DFT results

## Pd₄NiCuGa₂ (space group P4/mmm)
PBEsol results
remark: doubtful: the cell is unstable against strain in DFT
elastic tensor component C11: 306.5 GPa
elastic tensor component C12: 85.73 GPa
elastic tensor component C13: 165.4 GPa
elastic tensor component C33: 254.6 GPa
elastic tensor component C44: 90.45 GPa

## Ni2In3 (space group P-3m1)
SevenNet-0 (machine-learned potential) results
atomic volume: 18 Å³/atom
experiment: volume 17.65 Å³/atom (diffraction)

## CsCl-type RuSi (space group Pm-3m)
HSE06 results
remark: doubtful: it includes the strain energy of another functional's geometry
ΔE (vs. P4/nmm phase): -206.6 meV per atom

## Ir₂Sn₂SeS (space group Pc), biaxially strained by -1.2% in the (010) plane
r2SCAN results
electron effective mass m*: 1.82 m₀

## L12 YPd3 (space group Pm-3m)
LDA results
density of electronic states g(E) within roughly 0.2 eV on either side of the Fermi level: 0.526 states/eV per atom
mean Fermi velocity ⟨vF⟩: 4.299 10⁵ m/s

## hexagonal delafossite ScCuO₂, +0.75% strain applied along the [0001] axis
PBEsol results
strain energy per atom: 0.644 meV per atom
stress along the uniaxial loading direction (positive for tension): 2.316 GPa

## Ca₂RhZnO₆ (space group C2/m), under an applied pressure of 5 GPa
r2SCAN results
maximum site-projected spin moment: 1.478 Bohr magnetons

## HfTi₂PdNi₃P₄ (space group Pm), in the unit cell of HfTi₂PdNi₃As₄
LAK results
calculated energy gap: 0.0 eV

## Cu6SnWS8 (space group F-43m)
PBEsol results
E_f: -0.4 eV/atom

## Mg2SnSiAs4 (space group I-4), +1% biaxial strain in the (100) plane
GLLB-SC results
hole effective mass mh* harmonically averaged over directions: 0.297 m₀

## C₂₀H₁₀F₈O₄ (space group P-1)
HSE06+D3(BJ) results
electron effective mass m*: 3.80 m₀

## Cd4Mg3S6Se (space group R3m)
HSE06 results
atomic volume: 25 Å³/atom

## SnCdZn₅O₇ (space group R3m)
r2SCAN results
density of electronic states g(E) within roughly 0.4 eV on either side of the Fermi level: 0.067 states/eV per atom

## AlInSi₂Te₆ (space group P312)
HSE06+D3 results
theoretical density: 5.268 g/cm³
average nearest-neighbor distance ⟨dNN⟩: 2.541 Å
lattice parameter a: 6.938 Å
lattice parameter c: 7.285 Å
first-shell ⟨d⟩ at the Te site: 2.503 Å

## CoPt₂Pd₅ (space group I4/mmm), AFM, alternating (001) planes
BEEF-vdW results
calculated energy gap: 0.0 eV

## CaAuGa₆ (space group P4/mmm)
MS-PBEl results
calculated energy gap: 0.0 eV

## Ag₃NbP₂Cl₂ (space group Fmm2)
rev-vdW-DF2 results
E_f: -0.2 eV/atom

## HgCd₂S₂Se (space group R3m)
r2SCAN results
hole effective mass mh* harmonically averaged over directions: 0.174 m₀

## PdCo₂Pt₅Ni₂ (space group P2/m), -2% strain applied along the [100] axis
LDA+SOC results
density of electronic states g(E) within roughly 0.2 eV on either side of the Fermi level: 1.363 states/eV per atom
maximum site-projected spin moment: 1.769 Bohr magnetons
maximum absolute site-resolved orbital moment m_orb: 0.079 Bohr magnetons

## Ca₂Ga₂O₅ (space group Ima2)
r2SCAN results
lattice parameter a: 14.62 Å
b: 5.589 Å
lattice parameter c: 5.365 Å
theoretical density: 4.539 g/cm³
average nearest-neighbor distance ⟨dNN⟩: 1.979 Å
shortest Ca nearest-neighbour distance: 2.316 Å

## Rb₄CdAs₂ (space group R-3m)
HSE06 results
E_f: -0.5 eV/atom

## CaCuAsF (space group P4/nmm)
MS1 results
density of electronic states g(E) within roughly 0.2 eV on either side of the Fermi level: 0.300 states/eV per atom

## AgF₂ (space group Immm), biaxially strained by +1.5% in the (010) plane
r2SCAN+D3(BJ) results
remark: doubtful
b: 4.346 Å
lattice strain perpendicular to the (010) planes: -2.175 %

## ScS₄ (space group P4/mcc)
WC results
atomic volume: 19 Å³/atom

## NbCo₂Ag (space group Fm-3m)
PET-OMat-S (machine-learned potential) results
atomic volume: 14 Å³/atom

## Mn₂Ga₂Se₅ (space group P-3m1)
rVV10 results
remark: not the ground state
lattice parameter a: 3.915 Å
lattice parameter c: 16.11 Å
theoretical density: 5.001 g/cm³
average nearest-neighbor distance ⟨dNN⟩: 2.530 Å

## Nb2Ru3 (space group I4/mmm)
r2SCAN results
theoretical density: 10.37 g/cm³
average nearest-neighbor distance ⟨dNN⟩: 2.629 Å
lattice parameter a: 3.181 Å
lattice parameter c: 15.47 Å
⟨d⟩ from the Nb site to its 8 NNs: 2.688 Å

## Ga₄GeSb₂Te (space group Fmm2), ordered, space group I-42m
SevenNet-0+D3(BJ) (machine-learned potential) results
atomic volume: 28 Å³/atom

## MnGa4 (space group Im-3m)
r2SCAN results
E_f: -0.1 eV/atom

## Be₂ZnCd₅S₈ (space group C2)
r2SCAN results
atomic volume: 21 Å³/atom

## Mo₂FeB₂ (space group P4/mbm)
r2SCAN+rVV10 results
net magnetic moment μ: 0.5 μB/atom

## TaPd₆Al (space group P4/mmm), +2% strain applied along the [001] axis
revTPSS results
density of electronic states g(E) within roughly 0.2 eV on either side of the Fermi level: 0.130 states/eV per atom